DFT results

compound  symmetry  system  method  remark  high-frequency dielectric constant ε_∞  experiment
baryte (BaSO4)  -  -  PBE+D3  -  2.86  -
cubic Y3Ga5O12  No. 230  -  PBE0  -  3.64  electronic permittivity 3.72 (garnet)
orthorhombic CaTa2O6  -  -  revPBE+D3  -  4.89  -
orthorhombic BaZnF4  No. 36  -  r2SCANh  -  2.34  -
wurtzite GaN  No. 186  based on the r²SCAN-rVV10 crystal structure  DFT (r2SCAN)  -  5.40  electronic permittivity 5.4 (wurtzite)
2H-MoSe2  -  -  r2SCAN0  -  11.3  electronic permittivity 17.1 (2H, in the basal plane, infrared reflectivity)
wolframite-type MgWO4  -  based on the r²SCAN-rVV10 crystal structure  DFT (r2SCAN)  -  4.12  -
rutile SnO2  P42/mnm  -  r2SCAN+D3  -  4.09  electronic permittivity 4.1 (approximate value)
perovskite DyFeO3  -  -  DFT (PBEsol)  -  15.3  -
Ni3(BO3)2 kotoite  -  using the r²SCAN-relaxed structure  hybrid DFT (HSE06)  on the structure from r²SCAN  3.62  -
Ruddlesden-Popper Sr2TiO4  I4/mmm  -  RPBE  -  4.93  electronic permittivity 4.5 (powder, infrared reflectivity fit)
KDP-type NH6AsO4  -  -  PBE0  -  2.33  -